Tl2Hg3Te4 [C2/c] was studied in DFT-r2SCAN, where its ε$_{∞}$ (r2SCAN) equals 12.97. hexagonal GaTe [P63/mmc] was studied in DFT-r2SCAN, where its ε$_{∞}$ (r2SCAN) equals 8.32. When GaTe (C2/m) is measured, the electronic permittivity is 6.2. Mg$_{3}$BiSb [P3m1] was studied in DFT-r2SCAN, where its ε$_{∞}$ (r2SCAN) equals 12.87. Within DFT-r2SCAN, Rb$_{2}$Pt(CN)$_{4}$ [Imma] is found to have an ε$_{∞}$ (r2SCAN) of 2.58. Bi2GeO5 [Cmc21] was studied in DFT-r2SCAN, where its ε$_{∞}$ (r2SCAN) equals 4.90. Within DFT-r2SCAN, BaNb$_{2}$O$_{6}$ [Pbam] is found to have an ε$_{∞}$ (r2SCAN) of 4.86. Within DFT-r2SCAN, ZnGaAsS [R3m] is found to have an ε$_{∞}$ (r2SCAN) of 8.02. Within DFT-r2SCAN, Ba$_{2}$Sc$_{2}$O$_{5}$ [Pbam] is found to have an ε$_{∞}$ (r2SCAN) of 4.10. stannite Cu$_{2}$CdSiTe$_{4}$ [I$\bar{4}$2m] was studied in DFT-r2SCAN, where its ε$_{∞}$ (r2SCAN) equals 10.82. Within DFT-r2SCAN, Ga$_{2}$TeSe$_{2}$ [I4$_{1}$md] is found to have an ε$_{∞}$ (r2SCAN) of 6.26. Within DFT-r2SCAN, γ-InSe is found to have an ε$_{∞}$ (r2SCAN) of 7.22. Experimentally, it has an electronic permittivity of 7.4 (in the basal plane). Li$_{3}$MoO$_{4}$ [P$\bar{1}$] was studied in DFT-r2SCAN, where its ε$_{∞}$ (r2SCAN) equals 4.79. Tl$_{3}$VSe$_{4}$ [I$\bar{4}$3m] was studied in DFT-r2SCAN, where its ε$_{∞}$ (r2SCAN) equals 8.59. Within DFT-r2SCAN, Ga$_{4}$GeSb$_{2}$Se [I$\bar{4}$2m] is found to have an ε$_{∞}$ (r2SCAN) of 14.43. wurtzite CdSe [P63mc] was studied in DFT-r2SCAN, where its ε$_{∞}$ (r2SCAN) equals 6.37. In experiments on CdSe (P63mc), the electronic permittivity is 5.98 (wurtzite, averaged). rock-salt LiBr [Fm-3m] was studied in DFT-r2SCAN, where its ε$_{∞}$ (r2SCAN) equals 3.25. Experiment gives it an electronic permittivity of 3.17. Within DFT-r2SCAN, Cu2MgSiTe4 [I-42m] is found to have an ε$_{∞}$ (r2SCAN) of 9.25. In$_{2}$TeS$_{2}$ [I4$_{1}$md] was studied in DFT-r2SCAN, where its ε$_{∞}$ (r2SCAN) equals 5.53. La3Ga5SiO14 [P3] was studied in DFT-r2SCAN, where its ε$_{∞}$ (r2SCAN) equals 3.71. Within DFT-r2SCAN, AgZnGaTe$_{3}$ [I$\bar{4}$2d] is found to have an ε$_{∞}$ (r2SCAN) of 9.35. AgAsO$_{2}$ [C2] was studied in DFT-r2SCAN, where its ε$_{∞}$ (r2SCAN) equals 4.05. Within DFT-r2SCAN, YAlGeO$_{5}$ [Pbam] is found to have an ε$_{∞}$ (r2SCAN) of 3.65. Within DFT-r2SCAN, YInSe$_{2}$ [R$\bar{3}$m] is found to have an ε$_{∞}$ (r2SCAN) of 8.51. TiNbSbO6 [P-1] was studied in DFT-r2SCAN, where its ε$_{∞}$ (r2SCAN) equals 5.88. Within DFT-r2SCAN, AgV$_{3}$O$_{8}$ [P2$_{1}$/m] is found to have an ε$_{∞}$ (r2SCAN) of 6.29. Within DFT-r2SCAN, AuScSeS [P3m1] is found to have an ε$_{∞}$ (r2SCAN) of 10.58. Within DFT-r2SCAN, beta-NbON is found to have an ε$_{∞}$ (r2SCAN) of 9.39. Sr$_{2}$SiS$_{4}$ [P2$_{1}$] was studied in DFT-r2SCAN, where its ε$_{∞}$ (r2SCAN) equals 4.34. Within DFT-r2SCAN, kilchoanite (Ca$_{3}$Si$_{2}$O$_{7}$) is found to have an ε$_{∞}$ (r2SCAN) of 2.81. HgZn$_{2}$Te$_{3}$ [Cc] was studied in DFT-r2SCAN, where its ε$_{∞}$ (r2SCAN) equals 9.30. Rb2DyP5O15 [Cc] was studied in DFT-r2SCAN, where its ε$_{∞}$ (r2SCAN) equals 2.55. MgHg$_{2}$CdSe$_{4}$ [I$\bar{4}$2m] was studied in DFT-r2SCAN, where its ε$_{∞}$ (r2SCAN) equals 7.71.